First-principles data

ordered Sc0.5Al0.5N (P-6m2, hexagonal) was studied in GW (G₀W₀@PBE), where its computed smallest direct gap equals 2.689 eV.
Within hybrid DFT (HSE06), Al2ScN3 (P3m1) (on the lattice of Al2GaN3) is found to have a computed smallest direct gap of 4.145 eV.
Within HSE06+D3(BJ), a 2D sheet of Sb2Se2Te (strained +2.25% along both in-plane axes) (remark: doubtful: the k-points may have missed a band edge, or a crossing of bands) is found to have a computed smallest direct gap of 1.264 eV.
Measurements on GaP0.5As0.5 (alloy, F-43m) find a smallest direct gap of 2.04 eV (polycrystal, 1e+17 carriers per cm³, 300 K, electroreflectance). Within DFT (PBE), CuPt-ordered GaP0.5As0.5 (R3m, rhombohedral) is found to have a computed smallest direct gap of 0.721 eV.
As measured, LaScO3 (Pnma) has a band gap of 6.0 eV (onset of optical conductivity). lanthanum scandate (I4/mcm, tetragonal) was studied in hybrid DFT (HSE06), where its computed smallest direct gap equals 4.710 eV.
Experimentally, unstrained Al2O3 (sapphire, R-3c) has a band gap of 9.0 eV (300 K). Within HSE06@PBE, theta-aluminium oxide (biaxially strained by -3% in the (001) plane) is found to have a computed smallest direct gap of 7.187 eV.
When unstrained ZnS (4H, P63mc) is measured, the band gap is 3.85 eV. 4H-zinc(II) sulfide (+1.6% biaxial strain parallel to (0001), zero out-of-plane strain) was studied in DFT (r2SCAN), where its computed smallest direct gap equals 2.618 eV.
Within HSE06@PBE, NaKGeF6 (F-43m, cubic) is found to have a computed smallest direct gap of 8.365 eV.
Within HSE06@PBE, a 2D sheet of tungsten disulphide (strained +2% along both in-plane axes) is found to have a computed smallest direct gap of 2.045 eV.
A sheet of SnO was studied in HSEsol, where its computed smallest direct gap equals 4.005 eV.
ordered CdSe0.5Te0.5 (R3m, rhombohedral) was studied in DFT (PBE), where its computed smallest direct gap equals 0.170 eV.
Pb2HfTiS6 (Pmm2, orthorhombic) was studied in GLLB-SC, where its computed smallest direct gap equals 1.961 eV.
Experiment gives unstrained ZrO2 (monoclinic, P21/c) a smallest direct gap of 5.3 eV (electron energy loss spectroscopy). m-zirconium oxide (biaxially strained by +2% in the (001) plane) was studied in HSE06@PBE, where its computed smallest direct gap equals 5.561 eV.
rubidium hexafluorostannate (P-3m1, trigonal) (in the unit cell of Rb2GeF6) was studied in HSE06@PBE, where its computed smallest direct gap equals 7.628 eV.
InAl2N3 (P3m1, trigonal) was studied in revPBE, where its computed smallest direct gap equals 1.286 eV.
ordered Hf0.25Zr0.75O2 (Pm, monoclinic) (in the unit cell of HfV3O8) was studied in DFT (PBEsol), where its computed smallest direct gap equals 4.809 eV.
When La2Ti2O7 (monoclinic perovskite, P21) is measured, the band gap is 3.8 eV. pyrochlore lanthanum dititanate (Fd-3m, cubic) was studied in hybrid DFT (HSE06), where its computed smallest direct gap equals 4.462 eV.
Within WC, ordered ZnS0.5Te0.5 (R3m, rhombohedral) is found to have a computed smallest direct gap of 0.242 eV.
LiBF4 (Cmcm) was studied in DFT (PBEsol), where its computed smallest direct gap equals 8.573 eV.
When unstrained Sn3N4 (Fd-3m) is measured, the band gap is 1.6 eV (powder, soft X-ray absorption and emission spectroscopy). beta-Sn3N4 (P63/m) (-2% biaxial strain in the (0001) plane) was studied in revPBE, where its computed smallest direct gap equals 0.348 eV.
Within DFT (LDA), a 2D sheet of Sb2SeTe2 (strained +1.5% along both in-plane axes) is found to have a computed smallest direct gap of 0.779 eV.
Zn6S5Se (P-4m2) was studied in DFT (PBEsol), where its computed smallest direct gap equals 1.841 eV.
Within HSE06@PBE, Li2NbBiO6 (R-3) is found to have a computed smallest direct gap of 3.231 eV.
PbSiC2 (P-6m2) was studied in rev-vdW-DF2, where its computed smallest direct gap equals 0.458 eV.